{"formula": "P (phosphorus)", "sg": "R-3m", "case": "2 GPa", "lab value": "P (orthorhombic layered black phosphorus, Cmce) at ambient pressure: band gap 0.3 eV (electrical measurements)", "xc": "rVV10", "computed lowest direct band-gap energy E_dir [eV]": 2.027}
{"formula": "GaAlB₂N₄", "sg": "Pm", "case": "under biaxial strain of +3% in the (010) plane", "xc": "DSH", "computed lowest direct band-gap energy E_dir [eV]": 5.297}
{"formula": "Ca₂ZrSnN₄", "sg": "P2/m", "case": "6 GPa", "xc": "HSE06 hybrid DFT", "computed lowest direct band-gap energy E_dir [eV]": 2.230}
{"formula": "LaAgCdSb₂", "sg": "P3m1", "case": "3 GPa", "xc": "DD-RSH-CAM", "computed lowest direct band-gap energy E_dir [eV]": 0.922}
{"formula": "KLi₂F₃", "sg": "I4/mmm", "case": "keeping the RbLi₂F₃ lattice", "xc": "DFT-LDA", "computed lowest direct band-gap energy E_dir [eV]": 6.700}
{"formula": "KCd₂InSe₄", "sg": "I-42m", "case": "under biaxial strain of +3% in the (001) plane", "xc": "rSCAN", "computed lowest direct band-gap energy E_dir [eV]": 0.741}
{"formula": "rocksaline MgMoN₂", "case": "ε_[11-20] = -0.8%, uniaxial", "xc": "HSE06 hybrid DFT", "computed lowest direct band-gap energy E_dir [eV]": 2.358}
{"formula": "KB₃S₅", "sg": "P1", "xc": "HISS+SOC", "computed lowest direct band-gap energy E_dir [eV]": 4.093}
{"formula": "Cs₂PbBr₄", "sg": "C2/m", "case": "under biaxial strain of +1% in the (010) plane", "xc": "HSE06 hybrid DFT", "computed lowest direct band-gap energy E_dir [eV]": 3.947}
{"formula": "PbSnSeTe", "sg": "R3m", "xc": "SCAN", "computed lowest direct band-gap energy E_dir [eV]": 0.183}
{"formula": "Ga3AlAs2Sb2", "sg": "Pmm2", "case": "+1.6% biaxial strain in the (100) plane, other dimensions held", "xc": "HSE06 hybrid DFT", "computed lowest direct band-gap energy E_dir [eV]": 0.578, "strain energy [meV atom⁻¹]": 6.121, "average in-plane normal stress (+ tensile, − compressive) [GPa]": 2.285}
{"formula": "diamond (carbon)", "case": "ε_[111] = +2.4%, uniaxial", "lab value": "unstrained C (diamond, Fd-3m): smallest direct gap 7.02 eV (single crystal, 295 K, type IIb, optical)", "xc": "HSE06 hybrid DFT", "computed lowest direct band-gap energy E_dir [eV]": 6.369}
{"formula": "LuAlO₃ (LuAP)", "sg": "R-3c", "case": "keeping the LaAlO₃ lattice", "xc": "r2SCAN meta-GGA", "computed lowest direct band-gap energy E_dir [eV]": 5.245}
{"formula": "Mg2PbSnSe4", "sg": "P2/m", "xc": "M08-HX", "computed lowest direct band-gap energy E_dir [eV]": 3.297}
{"formula": "GeSi₂", "sg": "P-3m1", "xc": "GW (G0W0@LDA)", "computed lowest direct band-gap energy E_dir [eV]": 1.589}
{"formula": "NaRhTe₂", "sg": "P-3m1", "xc": "HSE06 hybrid DFT", "computed lowest direct band-gap energy E_dir [eV]": 1.136}